First-principles data

NiPt<sub>3</sub>Si<sub>4</sub> in R3; DFT-PBE; density of states within about 0.2 eV of the Fermi level 0.334 states/eV per atom
cesium peroxide (CsO) in Immm, on the lattice of RbO; HSE06@PBE; calculated band gap 3.6 eV
orthorhombic germanium monoselenide; DFT (LDA) (remark: doubtful: it includes the strain energy of another functional's geometry); formation energy -0.2 eV per atom [experiment: formation enthalpy -50.3 kJ/mol (298.15 K, fluorine combustion calorimetry)]
GaInP<sub>2</sub> in P3m1; DFT (r2SCAN); calculated smallest direct gap 1.087 eV [experiment: Ga0.5In0.5P (alloy, F-43m): band gap 1.9 eV (298 K, direct, random alloy (disordered Ga/In))]
CuPt-type AlInP<sub>2</sub>, +0.75% uniaxial strain along [11-20]; GFN1-xTB (tight binding); energy relative to the unstrained cell 0.326 meV/atom; uniaxial stress, positive in tension 0.588 GPa
GeNiPtSi in Pmn2<sub>1</sub>, -1.6% uniaxial strain along [001]; DFT-PBE; density of states within about 0.2 eV of the Fermi level 0.263 states/eV per atom
BaFe<sub>2</sub>LaO<sub>6</sub> in R32; PBEsol+U; net magnetic moment 0.9 μB per atom
beta-InSe in P63/mmc, at 2 GPa; GW (G0W0 from PBE); calculated smallest direct gap 1.082 eV [experiment: InSe (P63/mmc): band gap 1.34 eV (as the energy of the lowest free exciton, at 17 K, by optical absorption, on a single crystal)]
HfZrTi2Si4 in Pm, +2.25% biaxial strain in the (010) plane, other dimensions held; DFT-PBEsol; calculated band gap 0.0 eV
KLaO<sub>6</sub>Ti<sub>2</sub> in P4/mmm, +1.2% biaxial strain in the (001) plane; DFT-PBEsol; volume 12 Å³ per atom
Mn3SnC in Pm-3m, -1% biaxial strain in the (001) plane; LAK; density of states within about 0.2 eV of the Fermi level 0.546 states/eV per atom; spin polarisation near the Fermi level -50.14 %; largest spin moment on one atom 3.060 μB [experiment: unstrained Mn3SnC (cubic antiperovskite, Pm-3m): ordered moment 2.3 μB (for Mn, 6 K, neutron powder diffraction)]
tantalum(IV) sulfide (TaS<sub>2</sub>), 2D slab, +2% biaxial strain in its plane; DFT-PBE (remark: without LO-TO splitting); highest zone-center phonon frequency 353 cm⁻¹
O<sub>5</sub>SbTa in I4mm; DFT-PBE; calculated smallest direct gap 1.460 eV
CuPt-ordered AsGa<sub>2</sub>P; DFT (r2SCAN); density 4.748 g/cm³; mean distance to the nearest neighbour 2.383 Å
AgCoCu in P3m1, -4.5% biaxial strain in the (0001) plane; DFT-PBE; net magnetic moment 0.0 μB per atom
Zn4SnSiO8 in F-43m; DFT-PBE; volume 11 Å³ per atom
Sn5S3Se7 in Cm; PET-OMat-S+D3(BJ) (machine-learned potential); volume 25 Å³ per atom
InP in Pa-3, on the lattice of InAs; DFT-PBEsol; mean distance to the nearest neighbour 2.556 Å; mean distance from the P site to its 4 nearest neighbours 2.651 Å
As<sub>2</sub>Ni<sub>6</sub>P in P-6, +0.75% biaxial strain in the (0001) plane; DFT-PBEsol; strain normal to the (0001) plane -0.980 %
As<sub>4</sub>LaMn<sub>4</sub>Rb in C2/m; WC; net magnetic moment 0.0 μB per atom
CuS<sub>2</sub>V in P-3m1; DFT (r2SCAN) (remark: not the ground state); volume 15 Å³ per atom
ScAlP2 in P3m1; DFT-PBEsol; volume 23 Å³ per atom
Y2Sc4InN7 in R3m, +3% biaxial strain in the (11-20) plane; DFT-PBE (remark: doubtful: the gap is so narrow that the bands may be inverted); hole mass (harmonic mean over directions) 0.434 m_e
Pd6SiGe2 in P3, +2.4% biaxial strain in the (0001) plane; DFT-PBE; density of states within about 0.2 eV of the Fermi level 0.225 states/eV per atom; mean in-plane stress, positive in tension 1.615 GPa
In2GaAlO6 in R3, +1.5% biaxial strain in the (11-20) plane; DFT-PBEsol; mean electron effective mass 0.21 electron masses
AlInO<sub>3</sub> in R32, on the lattice of InGaO3; DFT-PBE; calculated smallest direct gap 2.064 eV
hexagonal Cr6 Gd1 Ge6 in P6/mmm, no. 191; PBE+U; lattice constant a 5.123 Å; lattice constant c 8.326 Å [experiment: a = 5.18, c = 8.29 Å (polycrystal, powder X-ray diffraction)]
alpha-PdTi, +1.5% uniaxial strain along [010]; DFT-PBE; lattice constant a 4.563 Å; lattice constant b 2.841 Å; lattice constant c 4.882 Å; density 8.096 g/cm³; mean distance to the nearest neighbour 2.738 Å; shortest distance from Pd to its first shell of neighbours 2.738 Å [experiment: PdTi (Pmma): a = 4.55 Å (powder, X-ray diffraction, on the paper's own axes)]
yttrium borate (YBO<sub>3</sub>) in Pm-3m; TPSS; volume 8 Å³ per atom [experiment: YBO3 (Cmcm): volume 10.89 Å³/atom (diffraction)]
NbO<sub>4</sub>Zr in P2<sub>1</sub>; MACE-MPA-0 (machine-learned potential); shear modulus (Hill average) 70.60 GPa; Young's modulus (Hill average) 185.1 GPa; Poisson's ratio (Hill average) 0.311; longitudinal speed of sound in a polycrystal 6.606 km/s; transverse speed of sound in a polycrystal 3.458 km/s; elastic Debye temperature 508.3 K
Zn2NCl in R3m, -2% biaxial strain in the (0001) plane; PBE+D3(BJ); strain normal to the (0001) plane 1.051 %
Li2CoMn3O8 in R3m; vdW-DF-cx; net magnetic moment 0.4 μB per atom